Simulation summary

formula & symmetry & system & functional & remark & calculated max. energy gap near E$_F$ [eV] & calculated electronic gap between occupied and empty levels [eV] & measured \\
\hline
monoclinic ordered In$_{0.8}$Al$_{0.2}$P & Cm & $\mathrm{V_{P}}^{0}$ (site 1 of 5), 30 atoms per supercell & GGA-PBEsol & doubtful: the moment doesn't fit the electron count, so bands are partly filled on this k-mesh & 0.444 & 0.000 & In0.8Al0.2P (P63mc): band gap 1.8 eV (nanostructure, 300 K, broad cathodoluminescence peak assigned to the shell) \\
tetragonal ordered Hf$_{0.75}$Zr$_{0.25}$O$_2$ & P-4m2 & $\mathrm{Zr_{Hf}}^{0}$ (site 1 of 2), 48 atoms per supercell & GGA-PBEsol & - & 4.292 & 4.292 & - \\
rhombohedral ordered InP$_{0.5}$As$_{0.5}$ & R3m & $\mathrm{As_{In}}^{0}$ (next to 1 As and 3 P), 28 atoms per supercell & HSE & - & 0.995 & 0.995 & - \\
CdZrN2 & R-3m & C substituting for N, 1 in 14 & DFT-LDA & - & 1.488 & 0.000 & - \\
hexagonal ordered Ge$_{1.5}$Si$_{1.5}$N$_4$ & P-6 & - & HSE & - & 4.872 & 4.872 & - \\
In2GaAlO6 & P-6m2 & neutral Ga-on-In antisite, 30-atom cell & GGA-PBEsol & - & 1.742 & 1.742 & - \\
Hf2ZrTiS8 & P2/m & - & vdW-DF2 & - & 0.333 & 0.333 & - \\
ZnSiN2 & R3m & B substituting for Si, 1 in 7 & DFT-LDA & - & 1.305 & 0.000 & - \\